DFT results

(0 0 1)-oriented Al4Hg surface (space group P21/m), a different cut
functional: DFT-r2SCAN
surface formation energy: 0.33 J m⁻²

Ga3ScO6 (space group Pna21)
functional: PBE0
computed bandgap: 5.81 eV

Pt5La2B2 (space group P4/mmm)
functional: DFT (LDA)
formation energy: -0.64 eV atom⁻¹

Fe6MgGe6 (space group P6/mmm)
functional: DFT-r2SCAN
mean atomic volume: 13.8 Å3/atom
lab value: volume = 13.76 Å³/atom (diffraction)

Cr2NiO7 (space group Cmcm)
functional: r2SCAN+U+rVV10
remark: the magnetic order is undecided
maximum local magnetic moment: 1.66 μB
μ_0M: 0.00 T
ferromagnetic stabilization energy relative to the lowest competing magnetic order: 0.0 meV per magnetic atom

Zn7Si3O12Te (space group P-43n)
functional: the study of doping limits (r2SCAN, against HSE06's band edges)
p-type pinning energy relative to the VBM: 1.19 eV
CBM energy minus n-type Fermi-level pinning energy: -0.24 eV

WMoSe2S2 (space group P3m1)
functional: r2SCAN+rVV10
incompressibility: 56 GPa

Ca2PbY2O4(BO3)2 (space group P21/c), (011) surface
functional: DFT-r2SCAN
surface formation energy: 1.00 J m⁻²

Ba3NTe (space group Imma)
functional: DFT-r2SCAN
formation energy: -1.18 eV atom⁻¹

Ga3Bi2La3O12 (space group Ia-3d)
functional: r2SCANh
formation energy: -2.51 eV atom⁻¹

SrLaRu2O6 (space group Pmn21)
functional: DFT-r2SCAN
formation energy: -2.23 eV atom⁻¹

Ti16Fe12Ca3LiO48 (space group Fmm2)
functional: r2SCAN+U
mass per unit volume: 4.64 g/cm^3
signed distance to the hull of all other phases (positive above): 44 meV/atom

Ti6N7 (space group P-3m1), (0001) surface
functional: RPBE
remark: on (0001), O next to Ti, H to N
final-state energy E_FS for H2O dissociation (adjacent fragments, RPBE): -0.83 eV

Sr2BaAs2S6 (space group Cc)
functional: optB86b-vdW
computed bandgap: 2.17 eV

ZnSiN2 (space group P-4m2)
functional: DFT-HSE06
computed smallest direct band-gap energy E_g,dir: 4.13 eV

NaRbGe2O5 (space group Pna21)
functional: DFT-HSE06
computed bandgap: 4.83 eV